Computed values

## SnPt<sub>2</sub>S<sub>6</sub> (space group P-3m1)
PET-OMat-S+D3(BJ) (machine-learned potential) results
second-order elastic constant C<sub>44</sub>: 24.20 GPa
Poisson's ratio (Voigt–Reuss–Hill average): 0.220

## ScGaO3 (space group C2/m), -3% uniaxial strain along [100], other dimensions held
PBE results
directional harmonic mean hole mass ⟨1/m<sub>h</sub>*⟩⁻¹: 1.258 m_0

## ZrTiH2 (space group Pm), -0.75% biaxial strain in the (001) plane
PET-MAD-S 1.6 (machine-learned potential) results
volume per atom: 11.4 A^3/atom

## zinc-blende GaN (space group F-43m)
GW (G0W0 from PBE) results
calculated smallest direct gap: 2.623 eV
experimental value: band gap 3.3 eV (zincblende, 0 K, direct)

## ordered MoS<sub>0.5</sub>SeTe<sub>0.5</sub> (space group P3m1), [11-20]–[0001] shear strain: +2.25%
GW (G0W0 from PBE) results
remark: doubtful
calculated energy gap: 0.87 eV

## Ga<sub>2</sub>AlAs<sub>3</sub> (space group P3m1), +3% isotropic strain within the (0001) plane
PBEsol+D3(BJ) results
volume per atom: 23.1 A^3/atom

## TiSiO<sub>4</sub> (titanium orthosilicate) (space group F-43m), under 6 GPa
PBEsol results
lowest zone-centre optic mode frequency (negative when imaginary): -135.1 1/cm
relative permittivity ε<sub>r</sub> (electronic contribution, averaged over directions): 2.569
n<sub>avg</sub> (long-wavelength limit, mean over directions): 1.603
n<sub>e</sub> − n<sub>o</sub>: 0.000

## Ti<sub>2</sub>NbTa<sub>2</sub>C<sub>5</sub> (space group Imm2)
PBEsol results
density of states within about 0.2 eV of the Fermi energy: 0.329 states/eV per atom

## D022 NbPd3 (space group I4/mmm), +1.2% biaxial strain in the (100) plane
PBEsol results
volume per atom: 15.1 A^3/atom
experimental value: unstrained NbPd3 (I4/mmm): volume 14.90 Å³/atom (diffraction)

## MgSiO<sub>3</sub> (magnesium metasilicate) (space group Imm2)
SevenNet-0 (machine-learned potential) results
volume per atom: 8.8 A^3/atom
experimental value: MgSiO3 (Pbca): volume 10.43 Å³/atom (diffraction)

## titanium(IV) oxide(B), +0.75% isotropic strain within the (100) plane
GFN1-xTB (tight binding) results
volume per atom: 10.7 A^3/atom
experimental value: unstrained TiO2 (P42/mnm): volume 10.39 Å³/atom (300 K, diffraction)

## ordered In<sub>0.5</sub>Ga<sub>0.5</sub>N (space group P3m1), +0.75% uniaxial deformation along [1-100]
PBEsol results
lowest zone-centre optic mode frequency (negative when imaginary): 105.6 1/cm